Calculated properties

With DFT (r2SCAN), we obtain for Sr2Zn3Sn (Fmmm) a modulus of rigidity of 24.3 GPa, a tensile modulus of 60.5 GPa, a Poisson ratio of 0.24, a ρ$_{calc}$ of 5.14 g/cm³, a bulk modulus of 35.5 GPa and a universal anisotropy index A^U of 1.6.

With r2SCAN+U, we obtain for Bi$_{2}$CoSnO$_{6}$ (#14) a modulus of rigidity of 58.6 GPa, a tensile modulus of 156 GPa, a Poisson ratio of 0.33, a ρ$_{calc}$ of 8.93 g/cm³, a bulk modulus of 154 GPa and a universal anisotropy index A^U of 0.33.

With DFT (r2SCAN), we obtain for Cu$_{4}$AuZn$_{5}$ (#123) a modulus of rigidity of 37.0 GPa, a tensile modulus of 102 GPa, a Poisson ratio of 0.37, a ρ$_{calc}$ of 9.88 g/cm³, a bulk modulus of 135 GPa and a universal anisotropy index A^U of 9.9.

Calculations on LaPd$_{2}$Au$_{3}$ (#44) with DFT (r2SCAN) yield a modulus of rigidity of 42.9 GPa, a tensile modulus of 116 GPa, a Poisson ratio of 0.35, a ρ$_{calc}$ of 13.5 g/cm³, a bulk modulus of 129 GPa and a universal anisotropy index A^U of 0.47.

With DFT (r2SCAN), we obtain for TiV (#6) a modulus of rigidity of 44.7 GPa, a tensile modulus of 118 GPa, a Poisson ratio of 0.32, a ρ$_{calc}$ of 5.15 g/cm³, a bulk modulus of 110 GPa and a universal anisotropy index A^U of 0.10.

Calculations on BiGa$_{2}$Al(BO$_{3}$)$_{4}$ (#5) with DFT (r2SCAN) yield a modulus of rigidity of 78.2 GPa, a tensile modulus of 207 GPa, a Poisson ratio of 0.32, a ρ$_{calc}$ of 5.30 g/cm³, a bulk modulus of 185 GPa and a universal anisotropy index A^U of 0.55.

With r2SCAN+rVV10, we obtain for ordered Y$_{2}$BiSb$_{0.5}$As$_{0.5}$ (#10) a modulus of rigidity of 41.8 GPa, a tensile modulus of 104 GPa, a Poisson ratio of 0.24, a ρ$_{calc}$ of 6.95 g/cm³, a bulk modulus of 66.7 GPa and a universal anisotropy index A^U of 0.96.

With DFT (r2SCAN), we obtain for BeP2 (P41212) a modulus of rigidity of 65.9 GPa, a tensile modulus of 158 GPa, a Poisson ratio of 0.20, a ρ$_{calc}$ of 2.39 g/cm³, a bulk modulus of 87.3 GPa and a universal anisotropy index A^U of 0.21. As measured, BeP2 (phase not stated) has a density of 2.49 g/cm³.

Calculations on ZnS (P3m1) with DFT (r2SCAN) yield a modulus of rigidity of 35.7 GPa, a tensile modulus of 93.0 GPa, a Poisson ratio of 0.30, a ρ$_{calc}$ of 4.13 g/cm³, a bulk modulus of 78.4 GPa and a universal anisotropy index A^U of 0.16. Experimentally, ZnS (F-43m) has a Young's modulus of 87.6 GPa. Experimentally, ZnS (cubic, F-43m) has a bulk modulus of 78 GPa (polycrystal, 293 K, isotropic average from single-crystal data). Experimentally, ZnS (phase not stated) has a Poisson's ratio of 0.3. Experimentally, ZnS (sphalerite, F-43m) has a shear modulus of 31.5 GPa (298 K, isotropic average). Experimentally, ZnS (wurtzite, P63mc) has a density of 4.09 g/cm³ (natural mineral).

With DFT (r2SCAN), we obtain for AgSnSe$_{2}$ (silver tin diselenide) (#166) a modulus of rigidity of 27.9 GPa, a tensile modulus of 73.6 GPa, a Poisson ratio of 0.32, a ρ$_{calc}$ of 6.92 g/cm³, a bulk modulus of 67.1 GPa and a universal anisotropy index A^U of 0.37. As measured, AgSnSe2 (cubic, Fm-3m) has a density of 6.98 g/cm³ (X-ray density).

With r2SCAN+rVV10, we obtain for Cs2CuVS4 (Fddd) a modulus of rigidity of 7.9 GPa, a tensile modulus of 21.3 GPa, a Poisson ratio of 0.35, a ρ$_{calc}$ of 3.69 g/cm³, a bulk modulus of 21.5 GPa and a universal anisotropy index A^U of 9.8.

With r2SCAN+rVV10, we obtain for Ba$_{6}$IrN (#12) a modulus of rigidity of 8.3 GPa, a tensile modulus of 20.9 GPa, a Poisson ratio of 0.26, a ρ$_{calc}$ of 4.89 g/cm³, a bulk modulus of 13.5 GPa and a universal anisotropy index A^U of 2.2.

Calculations on CaRh$_{6}$Ge$_{3}$Sb (#187) with DFT (r2SCAN) yield a modulus of rigidity of 69.7 GPa, a tensile modulus of 185 GPa, a Poisson ratio of 0.32, a ρ$_{calc}$ of 9.33 g/cm³, a bulk modulus of 175 GPa and a universal anisotropy index A^U of 0.14.

Calculations on tau-Sc$_{2}$Ni$_{21}$B$_{6}$ with DFT (r2SCAN) yield a modulus of rigidity of 94.8 GPa, a tensile modulus of 250 GPa, a Poisson ratio of 0.32, a ρ$_{calc}$ of 8.04 g/cm³, a bulk modulus of 230 GPa and a universal anisotropy index A^U of 0.01.

Calculations on Rh$_{2}$AgSn$_{4}$ (#166) with DFT (r2SCAN) yield a modulus of rigidity of 33.0 GPa, a tensile modulus of 88.9 GPa, a Poisson ratio of 0.35, a ρ$_{calc}$ of 8.82 g/cm³, a bulk modulus of 96.8 GPa and a universal anisotropy index A^U of 0.47.

With DFT (r2SCAN), we obtain for PdPtCuZn (#216) a modulus of rigidity of 63.5 GPa, a tensile modulus of 171 GPa, a Poisson ratio of 0.35, a ρ$_{calc}$ of 13.1 g/cm³, a bulk modulus of 189 GPa and a universal anisotropy index A^U of 2.0.